According to r2SCAN meta-GGA, Mn2CaN2 [No. 164] has a volume per atom of 12.6 Å3/atom.

At the r2SCAN+U level, NiMg15O16 [No. 123] shows a bulk modulus of 169 GPa.

At the r2SCAN+U level, NbCuO3 [No. 161] shows a calculated VBM–CBM gap of 1.51 eV. Experiment gives NbCuO3 (C2/m) a band gap of 2.0 eV.

According to r2SCAN meta-GGA, LiNa2P7 [No. 2] has a crystal density of 1.92 g/cm³ and a cohesive energy Ec of 3.14 eV atom⁻¹.

At the first-order quasi-harmonic phonons in HSE06 (with r2SCAN's k-mesh correction) level, Sc7HfIr16Al8 [Fm-3m] shows a quasi-harmonic atomic volume at 300 K (HSE06) of 14.99 Å3/atom and a fraction of the positive expansion contribution compensated by NTE modes (mode Grüneisen parameter γi < 0) at 300 K, calculated with HSE06 of 0.00 %.

According to r2SCAN+U, 2H delafossite InCuO2 has a volume per atom of 13.7 Å3/atom. In experiments on InCuO2 (R-3m), the volume is 13.60 Å³/atom (diffraction).

At the r2SCAN meta-GGA level, BaGe2P2 [No. 105] shows a shear modulus μ of 35 GPa and a Young's modulus E of 86 GPa.

At the r2SCAN meta-GGA level, the (0001) surface of AlB2-type LuB2 [No. 191] shows a γ_surf of 3.19 J/m².

At the r2SCAN+rVV10 level, the (0001) surface of IrNaSe2 [No. 164] shows an IP of 2.10 eV.

At the r2SCAN, for the best-conducting or the mean polarisation level, Pd5Ba [No. 191] (remark: above a zero of ε1 at 0.98 eV that is too damped to count) shows a lowest plasmon resonance energy (max-conductivity or avg. polarization) of 7.39 eV.

At the r2SCAN meta-GGA level, Cs2TlSc(BO3)2 [P21] shows a bulk modulus of 31 GPa.

According to Boltzmann equation in PET-MAD, on a structure that the potential relaxed and DFT didn't, InHg2NaTe4 [No. 82] (temperature: 300) has a ratio of coherences' conductivity κC to total lattice thermal conductivity at 300 K (Boltzmann equation, machine-learned force field) of 16.09 %, a 4-phonon scattering normalised by total scattering for heat-transporting modes at 300 K (phonon Boltzmann equation, MLFF) of 31.1 %, a phonon mean-free-path at a normalised accumulated thermal conductivity of 0.5 at 300 K (Peierls–Boltzmann equation, ML interatomic potential) of 21.1 nm, a κL along a at 300 K (MLIP, BTE) of 0.47 W m⁻¹ K⁻¹, a BTE-calculated LTC along the b axis at 300 K using a machine-learning force field (MLFF) of 0.47 W m⁻¹ K⁻¹ and a lattice thermal conductivity along the c axis at 300 K (BTE, MLIP) of 0.42 W m⁻¹ K⁻¹.